Simulation summary

compound	space group	system	theory	remark	result	experiment
PdNiSi4	R-3m	(11-20) surface, 7.9 Å film	GGA-PBEsol	-	γ_surf 1.08 J m⁻²	-
germanium phosphide	C2/m, No. 12	atomically thin sheet, 2-layer slab	LDA	-	conduction band minimum below the vacuum level 4.29 eV	-
LiBeAs (100)	P4/nmm, No. 129	d_slab = 11.3 Å	SCAN	-	ionization potential 4.39 eV	-
Au₄Cu (10-11)	R-3m, No. 166	d_slab = 7.6 Å	GGA-PBEsol	-	vacuum work function 5.13 eV	-
TiTaCo6	P4/mmm	-	LDA	-	a-axis length 3.531 Å; c-axis length 7.032 Å	-
fluorite-type platinum dialuminide (110)	Fm-3m, No. 225	d_slab = 12.5 Å	rev-vdW-DF2	-	vacuum work function 4.73 eV	-
W₂S₃Se	Cm, No. 8	atomically thin sheet, 2-layer slab	HSE06@PBE	doubtful	ionization potential 5.73 eV	-
orthorhombic nickel germanide	Pnma, No. 62	-	GGA-PBEsol	doubtful: it includes the strain energy of another functional's geometry	E_form -0.37 eV atom⁻¹	-
TiTaCoAl3	Amm2	(010) surface, 5.5 Å film	r²SCAN	-	electronic density of states near the Fermi level (within about 0.2 eV) 0.767 states/eV per atom	-
wurtzite SiGe (10-10)	-	d_slab = 10.2 Å, hydrogen termination	LDA	-	conduction band minimum below the vacuum level 3.64 eV	-
griceite (lithium fluoride)	-	(001) surface, d_slab = 16.0 Å	GGA-PBE	-	ionization potential 7.48 eV	LiF (Fm-3m): ionisation energy 12 eV (photoemission threshold, Eg + Ea)
InGa₃AlAs₅	Imm2, No. 44	-	GGA-PBEsol	-	frequency of the lowest Γ-point optical mode (negative values denote imaginary frequencies) 46.60 cm^-1	-
gallium antimonide	-	(11-20)-oriented film, thickness of about 8 Å, with substitution of the outermost Sb by As	HSE06	-	theoretical band gap 1.76 eV	-
SnGeSi10	Cm	neutral Ge interstitial, 36-atom cell	r²SCAN	-	theoretical widest DOS gap near the Fermi level EF 0.359 eV; theoretical electronic gap between occupied and empty levels 0.000 eV	-
WTe2	-	neutral W vacancy in a sheet, 36-atom cell	GGA-PBE	-	vacuum work function 4.58 eV	-
Li₂ClBr	R-3m, No. 166	neutral Li vacancy defect, 28-atom supercell	HSE06+D3(BJ)	doubtful	total magnetization of the cell 0.000 Bohr magnetons; highest spin magnetic moment among all atomic sites 0.000 Bohr magnetons	-
Hf₂Ti₂AlN₃	P6₃/mmc, No. 194	As dopant on a N site (next to 6 Hf), 5.56% As doping	r²SCAN	-	electronic density of states near the Fermi level (within about 0.4 eV) 0.279 states/eV per atom	-
Ga₂AlAsSb₂	Cm, No. 8	neutral Ga vacancy defect (next to 1 As and 3 Sb), 36-atom cell, chemical potentials of the pure elements	LDA	doubtful: it includes the strain energy of another functional's geometry	E_form 2.74 eV	-
SnGe	I-4m2, No. 119	-	GGA-PBEsol	-	E_form 0.06 eV atom⁻¹	-
HfOs2	P63/mmc	(10-10) surface, 13.5 Å film	GGA-PBE	-	electronic density of states near the Fermi level (within about 0.2 eV) 1.138 states/eV per atom	-
boron nitride	P-6m2, No. 187	-	HSE06	-	theoretical band gap 5.70 eV	optical gap 6.04 eV (deep-UV cryogenic micro-photoluminescence of the exciton)
Ag₄WO₄ (001)	I4/mmm, No. 139	d_slab = 4.8 Å	r²SCAN	-	ionization potential 5.36 eV	-
Pd₂InSb	Pmn2₁, No. 31	-	PET-OMat-S (machine-learned potential)	-	volume 20.0 A^3/atom	-
Sr3Ca	Pm-3m	-	WC	-	electronic density of states near the Fermi level (within about 0.4 eV) 1.278 states/eV per atom	-
Ag₂LiCl₂Br (11-20)	P3m1, No. 156	d_slab = 3.8 Å	HSE06	-	theoretical band gap 3.93 eV	-
MoSi	P213	(001) surface, 9.7 Å film	optB86b-vdW	-	vacuum work function 4.29 eV	-
Y2Sc4In2CN7	Cm	close pair	r²SCAN	-	E(pair) − E(isolated defects) -0.495 eV	-
Ti₂NbN₃ (10-10)	P-3m1, No. 164	d_slab = 5.2 Å	LDA	-	vacuum work function 4.05 eV	-
aluminum chloride	-	Ge dopant on an Al site in a sheet, 25% Ge doping	LAK	-	total magnetization of the cell 1 Bohr magnetons; highest spin magnetic moment among all atomic sites 0.322 Bohr magnetons	-
AgCu₂Sn (010)	P2₁/m, No. 11	d_slab = 4.3 Å	r²SCAN	-	vacuum work function 4.55 eV	-
rock-salt LaSe	Fm-3m	neutral La interstitial, 32-atom cell	GGA-PBE	-	electronic density of states near the Fermi level (within about 0.4 eV) 0.616 states/eV per atom	-
Si₄Ge₃C	P-43m, No. 215	neutral Ge antisite on the C site, 64-atom cell, chemical potentials of the pure elements	PET-OMat-S (machine-learned potential)	-	E_form -1.41 eV	-